Calculated properties

| crystal | space group | system | experimental value | method | remark | result |
|---|---|---|---|---|---|---|
| BaO5Sr4 | #12 | - | - | r2SCAN meta-GGA | - | surface V_O formation energy 5.69 eV |
| (112) Ca2MgPd2 surface | #71 | - | - | PET-MAD, on structures that it relaxed and DFT didn't | on (112), next to Pd | dissociative adsorption barrier of gas-phase H2 (MLIP, on MLIP-relaxed structures) 0.16 eV; H2 dissociation barrier from the adsorbed state, with energies and relaxed structures from a machine-learned interatomic potential 0.22 eV; transition-state energy E_TS for dissociative adsorption of H2 (ML force field for both relaxation and energies) 0.16 eV |
| Mg2In5 | C2/c | (31-2) surface | - | r2SCAN meta-GGA | - | specific surface energy 0.37 J/m^2 |
| CaB4O6F2 | P-1 | - | - | r2SCAN meta-GGA | - | modulus of rigidity (G) 27 GPa; elastic modulus (E) 70 GPa |
| (101) K2Pb2Te3 surface | #15 | - | - | r2SCAN+rVV10 | - | specific surface energy 0.30 J/m^2 |
| N2SnTi3 | #194 | - | - | r2SCAN meta-GGA | - | V/N 12.6 A^3/atom |
| AlPd | #198 | - | - | DFT-LDA | - | average vacancy-set energy 1.79 eV |
| BiS2Sc | #11 | - | - | r2SCANh | - | ρ 5.31 g/cm^3; energy above the convex hull of competing phases 54 meV per atom |
| Ti4MnBi2 | I4/mcm | - | - | r2SCAN meta-GGA | - | net magnetic moment μ 0.14 Bohr magnetons per atom |
| (010) Ga2NTa4 surface | #55 | - | - | r2SCAN meta-GGA | - | specific surface energy 2.20 J/m^2 |
| MgP2 | #33 | Nb at the P position (NbP) | - | the study of a defect (r2SCAN, against HSE06's band edges) | - | defect formation enthalpy at mid-gap E_F under the growth conditions most favourable to the defect 4.69 eV; mid-gap defect formation energy minimised over sites and allowed chemical potentials 4.69 eV |
| (10-14) CHfNSc surface | #160 | - | - | RPA, on RPBE's structures | - | ΔE_ads of CO at the RPA level -1.08 eV |
| Se2Tb3 | #166 | - | - | r2SCAN+rVV10 | 4f moments left out | maximum magnetic moment on an individual atom 0.18 μB; saturation magnetization 0.09 T; magnitude of the spin polarization at the Fermi level 34 % |
| Fe2Si3 | #164 | isolated Zn impurity | - | r2SCAN meta-GGA | - | zinc heat of solution 0.63 eV; enthalpy of dissolution per Zn atom at saturation 0.63 eV; Zn impurity relaxation volume Ω_rel 6.3 Å^3 |
| 1T-titanium ditelluride | - | - | formation enthalpy -50.9 kcal/mol | r2SCAN+D4 | - | formation energy -0.83 eV/atom |
| Ag2CdGeS4 | #31 | temperature: 900, phases: crystal | - | r2SCAN+rVV10 | - | mean atomic volume of the crystalline phase from first-principles MD at 900 K 23.09 A^3/atom |
| Ag3NaO2 | #72 | - | - | HSE06 hybrid DFT | - | calculated lowest direct bandgap 1.78 eV |
| Ba3SrSb2O9 | P-1 | - | volume 16.27 Å³/atom (298 K, diffraction) | r2SCAN meta-GGA | - | V/N 16.4 A^3/atom |
| K2SnTe4Zn | #121 | - | - | the study of doping limits (r2SCAN+rVV10, against HSE06's band edges) | - | p-type Fermi level limit above E_v 0.22 eV; CBM energy minus n-type Fermi-level pinning energy -0.27 eV |
| (110) mullite-type Bi2Fe4O9 surface | - | on: cation | - | r2SCAN+U | with the H2O split | adsorption energy E_ads of H2O on a surface metal or metalloid cation -2.07 eV; relative energy of adsorption ΔE_ad(H2O) − ΔE_ad(NH3) at a surface metal or metalloid ion -0.54 eV |
| defect chalcopyrite cadmium gallium selenide | - | - | electronic permittivity 6.2 (along c) | r2SCAN meta-GGA | - | ε_∞ (r2SCAN) 6.64 |
| Tc2Ti3Zn | #164 | - | - | r2SCAN+rVV10 | - | ρ 7.60 g/cm^3; energy above the convex hull of competing phases 6 meV per atom; cohesive energy 5.44 eV/atom; density of states at the Fermi energy 0.65 per eV per atom |
| CdTe5Zn4 | #156 | - | - | DD-RSH-CAM with spin-orbit coupling | - | calculated VBM–CBM gap 1.95 eV |
| Ti4GeN2 | Cmcm | - | - | HSE06 hybrid DFT | - | calculated VBM–CBM gap 0.00 eV |